{"formula": "hexagonal indium monosulfide", "sg": "P63/mmc", "case": "two-dimensional (2D) nanosheet, 1-layer slab", "xc": "DFT-HSE06", "calculated direct band gap [eV]": 2.914, "observed": "bulk InS (β, orthorhombic): smallest direct gap 2.58 eV"}
{"formula": "Mg3P2", "sg": "P-3m1", "case": "(11-20) surface, 6.2 Å film", "xc": "PBE0@PBE", "calculated direct band gap [eV]": 1.988, "observed": "bulk Mg3P2 (Ia-3): band gap 1.6 eV (approximate value)"}
{"formula": "titanium dioxide(B)", "case": "(001) surface, slab thickness = 6.3 Å", "xc": "DFT-PBEsol", "calculated direct band gap [eV]": 2.813, "observed": "bulk TiO2 (anatase, I41/amd): smallest direct gap 3.5 eV"}
{"formula": "orthorhombic GaAl4P5", "sg": "Imm2", "case": "(100) surface, slab thickness = 5.8 Å", "xc": "DFT-PBEsol", "calculated direct band gap [eV]": 0.570}
{"formula": "rhombohedral Al2SeS", "sg": "R3m", "xc": "r2SCAN+D4", "calculated direct band gap [eV]": 2.825}
{"formula": "rhombohedral Bi2Te2S", "sg": "R3m", "case": "two-dimensional (2D) nanosheet, 2-layer", "xc": "HSE06@PBE", "calculated direct band gap [eV]": 0.962, "observed": "bulk Bi2Te2S (R-3m): band gap 0.22 eV (polycrystal, from the Seebeck coefficient against temperature)"}
{"formula": "monoclinic WMoS4", "sg": "Cm", "xc": "PBE0@PBE", "calculated direct band gap [eV]": 2.764, "observed": "WMoS4 (alloy, P63/mmc): smallest direct gap 1.92 eV (80 K, reflectance)"}
{"formula": "2H-indium arsenide", "case": "(10-10) surface, slab thickness = 18.7 Å", "xc": "PBE0+D3(BJ)", "calculated direct band gap [eV]": 1.573, "observed": "InAs (wurtzite, P63mc): band gap 0.48 eV (nanostructure, 10 K, polarized photocurrent spectroscopy)"}